{"compound": "Cr4Re", "space_group": "I4/m", "system": "(001) surface", "method": "DFT (r2SCAN)", "surface energy [J/m²]": 2.70}
{"compound": "ordered Mg0.5Zn0.5Te0.5Se0.5(11-20) slab", "space_group": "No. 160", "method": "r²SCAN+rVV10", "surface energy [J/m²]": 0.53}
{"compound": "ErSnZr2", "space_group": "No. 63", "method": "DFT (r2SCAN)", "density [g/cm³]": 8.19, "energy above competing phases [meV/atom]": 163, "states at Fermi level [per eV per atom]": 1.00}
{"compound": "Pr2PtO4", "space_group": "I4/mmm", "method": "DFT (r2SCAN)", "density [g/cm³]": 8.77, "energy above competing phases [meV/atom]": 66}
{"compound": "Mg4CdSe5", "space_group": "P3m1", "system": "Cu on Mg's site", "method": "the study of a defect (r²SCAN+rVV10, along one configuration coordinate)", "width of the defect's emission band at half its height, at 300 K [eV]": 0.22, "defect's Huang-Rhys factor": 5.2}
{"compound": "Cs2O3Sn2", "space_group": "No. 199", "method": "DD-RSH-CAM with spin-orbit coupling", "computed excess of the least direct gap over the band gap by DD-RSH-CAM [eV]": 0.00}
{"compound": "Mg2N3Nb", "space_group": "No. 15", "method": "hybrid DFT (HSE06)", "computed band gap [eV]": 1.96}
{"compound": "NbTe8Ti4(20-1) slab", "space_group": "No. 12", "system": "slab: large", "method": "DFT (r2SCAN)", "adsorption energy of Cl by r2SCAN [eV]": -2.15}
{"compound": "strontium subnitride (Sr2N)", "space_group": "No. 166", "method": "rev-vdW-DF2", "net moment [μB per atom]": 0.00}
{"compound": "B2 InY", "method": "r²SCAN+rVV10", "energy of formation [eV per atom]": -0.62}
{"compound": "Li3PS4", "space_group": "I-42m", "method": "hybrid DFT (HSE06)", "computed band gap [eV]": 4.04}
{"compound": "LaMgCu2", "space_group": "P63/mmc", "method": "DFT (r2SCAN)", "volume [Å³ per atom]": 20.8}
{"compound": "Ba2O7Ta2", "space_group": "No. 63", "method": "DFT (r2SCAN)", "depth of the self-trapped hole's level [eV]": 2.65, "hole self-trapping energy [eV]": 0.93}
{"compound": "Fe3Zr", "space_group": "No. 194", "method": "DFT (r2SCAN)", "density [g/cm³]": 7.51, "energy above competing phases [meV/atom]": 24, "cohesive energy [eV/atom]": 5.05, "states at Fermi level [per eV per atom]": 0.50}
{"compound": "AuCsSe3Si", "space_group": "No. 12", "method": "r²SCAN+rVV10", "density [g/cm³]": 5.26, "energy above competing phases [meV/atom]": 5, "cohesive energy [eV/atom]": 3.67}
{"compound": "Dy5Mo2O12", "space_group": "No. 12", "method": "DFT (r2SCAN)", "bulk modulus [GPa]": 178}
{"compound": "LaGaOSe2", "space_group": "Pca21", "method": "DFT (r2SCAN)", "net moment [μB per atom]": 0.00}
{"compound": "DyBiBr6", "space_group": "R3", "method": "r²SCAN+rVV10", "volume [Å³ per atom]": 34.5}
{"compound": "CeMnSi", "space_group": "P4/nmm", "method": "DFT (r2SCAN)", "density [g/cm³]": 5.88, "energy above competing phases [meV/atom]": -59, "cohesive energy [eV/atom]": 4.55, "states at Fermi level [per eV per atom]": 0.36}
{"compound": "CoO6TeZn2", "space_group": "No. 15", "method": "r²SCAN+U", "remark": "the magnetic order is undecided", "net moment [μB per atom]": 0.00}
{"compound": "Ba2CuO2Cl", "space_group": "R-3m", "system": "(10-17) surface", "method": "r²SCAN+rVV10", "surface energy [J/m²]": 0.58}
{"compound": "BeS5Zn4", "space_group": "No. 82", "method": "DFT (r2SCAN)", "volume [Å³ per atom]": 18.4}
{"compound": "Li3NiO12Sb4", "space_group": "No. 1", "method": "DFT (r2SCAN)", "density [g/cm³]": 5.87, "energy above competing phases [meV/atom]": 69, "cohesive energy [eV/atom]": 4.35, "states at Fermi level [per eV per atom]": 0.07}
{"compound": "RuSi2", "space_group": "No. 64", "system": "B_{i}", "method": "DFT (r2SCAN)", "volume that one added B atom takes up [Å³]": 8.6, "change of the cell's net moment with one B atom added [μB]": 0.00}
{"compound": "Hf27LaN54Zr26", "space_group": "No. 2", "method": "DFT (r2SCAN)", "density [g/cm³]": 10.42, "energy above competing phases [meV/atom]": 59, "cohesive energy [eV/atom]": 7.30, "states at Fermi level [per eV per atom]": 0.31}
{"compound": "wurtzite gallium nitride", "space_group": "No. 186", "system": "Cu_{Ga}", "method": "r²SCAN, against HSE06's band edges", "defect's donor level, below the conduction-band bottom [eV]": 2.51, "defect's acceptor level, above the valence-band top [eV]": 1.51, "defect's deepest level, from the nearer band edge [eV]": 1.51}
{"compound": "scandium disilicide (ScSi2)", "space_group": "No. 141", "system": "(105) facet", "method": "DFT (r2SCAN)", "surface energy [J/m²]": 1.27}
{"compound": "BiIn4Te2", "space_group": "No. 141", "method": "r²SCAN+rVV10", "energy of formation [eV per atom]": -0.14}
{"compound": "delafossite CuFeO2", "space_group": "R-3m", "method": "r²SCANh", "remark": "the magnetic order is undecided", "largest atomic moment [μB]": 3.99, "magnetisation [T]": 0.00, "experimental value": "ordered moment = 4.4 μB (delafosite, for Fe), saturation moment per atom = 1.25 μB (delafossite, rhombohedral, powder, in a saturating field, 8 K, pulsed-field magnetization)"}
{"compound": "GeMg4O16Ti5", "space_group": "No. 8", "method": "r²SCANh", "volume [Å³ per atom]": 10.7}
{"compound": "F3TlZn", "space_group": "No. 221", "method": "hybrid DFT (HSE06)", "computed least direct gap [eV]": 5.22}
{"compound": "Ag2GeHgSTe3", "space_group": "No. 8", "method": "HSE06+D3", "energy of formation [eV per atom]": -0.13}